Calculated properties

With DFT (PBEsol), we obtain for L12 NiAu3 (uniaxial strain ε = +1.5% along [110]) a volume per atom of 16 Å^3/atom.
Calculations on ordered Mg0.5Cd0.5SnO2 [Pm, No. 6] (pressure: 8 GPa) with MACE-MPA-0+D3(BJ) (machine-learned potential) yield a volume per atom of 15 Å^3/atom.
With PBE+D3(BJ), we obtain for AgLiClBr [P3m1, No. 156] ((10-10) in-plane biaxial strain of +3%) a volume per atom of 25 Å^3/atom.
Calculations on AuInI4 [C2/m, No. 12] (pressure: 3 GPa) with BLYP+D3 yield a volume per atom of 34 Å^3/atom.
Calculations on ordered Sn0.5Ge0.5Se2 [P2/m, No. 10] (uniaxial strain ε = +2% along [001]) with PBE+D3(BJ) yield a volume per atom of 24 Å^3/atom.
Measurements on ZnS (15-layer polytype, R3m) at ambient pressure find a volume of 19.85 Å³/atom (diffraction). With DFT (PBEsol), we obtain for 15R-ZnS [R3m, No. 160] (pressure: 6 GPa) a volume per atom of 18 Å^3/atom.
Calculations on ordered Mg0.5Zn0.5Se [R3m, No. 160] with LAK yield a volume per atom of 25 Å^3/atom.
With MACE-MPA-0 (machine-learned potential), we obtain for NiMg [Pm-3m] a volume per atom of 14 Å^3/atom.
Calculations on Cs5RbBr6 [P2/m, No. 10] (uniaxial strain ε = -2.4% along [100]) with PW91 yield a volume per atom of 40 Å^3/atom.
Calculations on Mn3Ir2Al3 [P-6m2] (-1% uniaxial strain along [0001]) with SevenNet-0 (machine-learned potential) yield a volume per atom of 15 Å^3/atom.
Calculations on In4Al2B2Sb3As5 [C2, No. 5] with DFT (LDA) yield a volume per atom of 24 Å^3/atom.
Calculations on LiZnAuSn [F-43m, No. 216] (pressure: 3 GPa) with PET-OMAD-S (machine-learned potential) yield a volume per atom of 16 Å^3/atom.
Calculations on RuFe2Pd [P4/mmm, No. 123] with DFT (r2SCAN) (remark: doubtful) yield a volume per atom of 14 Å^3/atom.
As measured, MoP (P-6m2) has a volume of 14.35 Å³/atom (diffraction). Calculations on MoP [P63/mmc, No. 194] (P63mc before relaxation) with DFT (PBEsol) yield a volume per atom of 14 Å^3/atom.
Calculations on SrLi2Ga [R-3m, No. 166] with DFT (PBEsol) yield a volume per atom of 24 Å^3/atom.
In the lab, unstrained ZrO2 (P21/c) shows a volume of 11.70 Å³/atom (diffraction). With PET-MAD-S 1.6+D3(BJ) (machine-learned potential), we obtain for anatase-type ZrO2 ((110) in-plane biaxial strain of -1%) a volume per atom of 14 Å^3/atom.
With PET-MAD-S 1.6+D3(BJ) (machine-learned potential), we obtain for InB2N3 [P3m1] (-3.6% uniaxial strain along [0001]) a volume per atom of 9 Å^3/atom.
Calculations on ordered Ta0.5Nb0.5C [P-6m2, No. 187] ((0001) in-plane biaxial strain of -1.5%) with WC yield a volume per atom of 11 Å^3/atom.
With rigid-ion Morse (force field), we obtain for ilmenite ZnSnO3 ((0001) in-plane biaxial strain of +2%) a volume per atom of 12 Å^3/atom.
Calculations on K2AuAlI6 [P4/mmm, No. 123] with DFT (PBE) yield a volume per atom of 40 Å^3/atom.
Calculations on HgMnTe2 [P-4m2] with MACE-MPA-0 (machine-learned potential) yield a volume per atom of 35 Å^3/atom.
In experiments on TiS2 (C2/m), the volume is 39.12 Å³/atom (diffraction). Calculations on TiS2 [Fm-3m, No. 225] with PW91 yield a volume per atom of 18 Å^3/atom.
With MACE-MPA-0 (machine-learned potential), we obtain for LaBi2 [Cmce, No. 64] a volume per atom of 34 Å^3/atom.
With GFN1-xTB (tight binding), we obtain for SnSi3CGe3 [Cm, No. 8] ((100) in-plane biaxial strain of +1.5%) a volume per atom of 21 Å^3/atom.